Calculated properties

crystal & space group & case & experiment & theory & V/N [Å³ per atom] \\
\hline
Ba$_2$ZrTiO$_6$ & P4/mmm & 16 GPa & - & rigid-ion Morse (force field) & 12.8 \\
HfSi$_5$C$_4$Ge$_2$ & Pmm2 & -0.8% (100) biaxial strain & - & PET-MAD-S 1.6 (machine-learned potential) & 14.0 \\
Ba$_2$PbTiO$_6$ & P4mm & - & - & optB88-vdW+U & 14.9 \\
Mo4S5Se3 & P3m1 & +2% biaxial strain in the (0001) plane & - & rev-vdW-DF2 & 19.4 \\
InTlAlAs$_3$ & Cm & - & - & DFT-PBEsol & 26.9 \\
Cd4Zn2S5Te & P3m1 & at 2 GPa & - & Stillinger-Weber (force field) & 23.9 \\
Ge2N2O & Cmc21 & +1% biaxial strain in the (001) plane & unstrained Ge2N2O (Cmc21): volume = 13.68 Å³/atom (diffraction) & DFT-PBE & 14.6 \\
SnSe$_2$O$_6$ & Pa$\bar{3}$ & -0.75% uniaxial strain parallel to [001] & - & DFT-r2SCAN & 15.5 \\
Ba$_3$ZrTi$_2$O$_9$ & P4mm & 15 GPa & - & MACE-MPA-0 (machine-learned potential) & 12.9 \\
Mg$_2$ZrSiO$_6$ & R3 & - & - & r2SCAN+rVV10 & 9.8 \\
CuAu-ordered Ga$_{0.5}$Al$_{0.5}$N & - & -3% uniaxial strain parallel to [001] & - & DFT-r2SCAN & 10.8 \\
InGaAl2N4 & P-42m & +0.5% biaxial strain in the (001) plane & - & DFT-PBEsol & 11.9 \\